At the PBE0-1/3 level, C12H10CuN12 [P-1] shows a largest on-site spin moment of 0.785 μ_B.
According to r2SCAN+rVV10, Cl2CrO2Tl [Pmm2, #25] (spins alternating (100) planes) has a largest on-site spin moment of 2.599 μ_B and an energy relative to the FM-initialized state of 4.88 meV per Cr atom.
At the r2SCAN+rVV10 level, Cs2CrF4 [I4/mmm] (remark: not the ground state) shows a largest on-site spin moment of 3.293 μ_B.
According to r2SCAN+rVV10, Al4CoMnO8 [F-43m, #216] (remark: not the ground state) has a largest on-site spin moment of 4.138 μ_B.
At the DFT-r2SCAN level, IrF4 [Fdd2] (-0.5% biaxial strain in the (100) plane) shows a largest on-site spin moment of 0.697 μ_B, a strain-induced change in total energy of 0.310 meV atom⁻¹ and a mean in-plane stress σ∥ (positive = tensile) of -0.279 GPa.
According to r2SCAN+rVV10, monoclinic NaNiO2 (+1.5% biaxial strain in the (001) plane, other dimensions held) has a largest on-site spin moment of 0.863 μ_B. Experiment gives unstrained NaNiO2 (monoclinic Jahn-Teller distorted layered structure, C2/m) an ordered moment of 1 μB (powder, for Ni, neutron diffraction).
At the DFT-PBEsol level, CoLa2O4 [Cmce, #64] (spins alternating (001) planes) shows a largest on-site spin moment of 0.964 μ_B and an energy difference ΔE relative to the calculation started from ferromagnetic (FM) order of 100.8 meV per Co atom. In experiments on CoLa2O4 (Cmce), the ordered moment is 2.9 μB (for Co).
At the PBEsol+SOC level, Y3CoZn2 [P4/mmm] (at 1 GPa) shows a largest on-site spin moment of 0.700 μ_B and a largest orbital moment magnitude on any atom of 0.051 μ_B.